GW (G₀W₀@PBE) gives phase III KNO₃ (at 16 GPa) a theoretical direct band gap of 6.389 eV.
GW (G₀W₀@PBE) predicts that ScGaAl2N4 (space group P4mm) has a theoretical direct band gap of 1.912 eV.
DFT (LDA) gives GaAlBAs₃ (space group P3m1, #156) (+2% biaxial strain in the (11-20) plane) a theoretical direct band gap of 0.210 eV.
PBE0 gives cuprite Cu₂O (-0.5% biaxial strain in the (001) plane) a theoretical direct band gap of 2.712 eV. Measurements on unstrained Cu2O (Pn-3m) find a band gap of 2.1 eV (direct).
mBJ gives ScAlN2 (space group P-4m2) a theoretical direct band gap of 4.186 eV.
DFT-PBE predicts that Li₂ZrN₂ (space group P3̄m1, #164) (+2% uniaxial strain along [11-20]) has a theoretical direct band gap of 2.434 eV.
GW (G₀W₀@PBE) predicts that wurtzite BP (space group P63mc) has a theoretical direct band gap of 3.591 eV. Measurements on BP (F-43m) find a smallest direct gap of 4.25 eV (film, photo- and electroreflectance).
DFT-PBEsol predicts that rock-salt SrTe (space group Fm-3m) has a theoretical direct band gap of 2.352 eV. In the lab, SrTe (Fm-3m) shows a smallest direct gap of 3.6 eV (optical spectroscopy).
DFT (r2SCAN) gives hexagonal diamond Si (space group P6₃/mmc, #194) (+1% uniaxial strain along [11-20]) a theoretical direct band gap of 1.249 eV. When unstrained Si (Fd-3m) is measured, the smallest direct gap is 3.3 eV (approximate direct optical transition threshold).
PBE0@PBE gives NaNbN₂ (space group R3̄m, #166) a theoretical direct band gap of 3.183 eV.
DFT-PBE gives cubic CsGeBr3 (space group Pm-3m) (on the lattice of CsCdBr3) a theoretical direct band gap of 0.778 eV.
DFT-PBE gives CdHgS2 (space group P3m1) a theoretical direct band gap of 0.186 eV.
HSE06@PBE gives Cd₂ZnSe₃ (space group I4̄m2, #119) a theoretical direct band gap of 1.595 eV. In the lab, Cd2ZnSe3 (alloy, P63mc) shows a band gap of 1.99 eV (295 K, photoluminescence).
B3LYP predicts that 2H-SnS₂ (-1% biaxial strain in the (0001) plane) has a theoretical direct band gap of 3.096 eV. In experiments on unstrained SnS2 (CdI2 type, P-3m1), the smallest direct gap is 2.88 eV (single crystal, forbidden direct transitions, optical absorption).
DFT (r2SCAN) gives rock-salt MgTe a theoretical direct band gap of 2.830 eV. As measured, MgTe (F-43m) has a band gap of 3.5 eV (quoted in the Experimental column of Table 1).
HSE06@PBE predicts that wurtzite GaN (space group P63mc) (at 12 GPa) has a theoretical direct band gap of 3.657 eV. As measured, GaN (P63mc) at ambient pressure has a band gap of 3.39 eV (300 K).